Within DFT (PBE), HgV$_2$P$_4$O$_{14}$ [P$\bar{1}$] ((010)-plane biaxial strain: -1%) (remark: doubtful) is found to have a cell volume per atom of 13 Å3/atom. Experiment gives unstrained HgV2P4O14 (P-1) a volume of 12.29 Å³/atom (diffraction).
Within DFT (PBE), Ag$_2$TaNbO$_6$ [Cm] is found to have a cell volume per atom of 13 Å3/atom.
Within DFT (r2SCAN), Mg8SnSiGe2 [I4/mmm] is found to have a cell volume per atom of 22 Å3/atom.
Within PET-OMat-S (machine-learned potential), GaAl$_5$P$_3$As$_3$ [P3m1] ((0001)-plane biaxial strain: -2%) is found to have a cell volume per atom of 22 Å3/atom.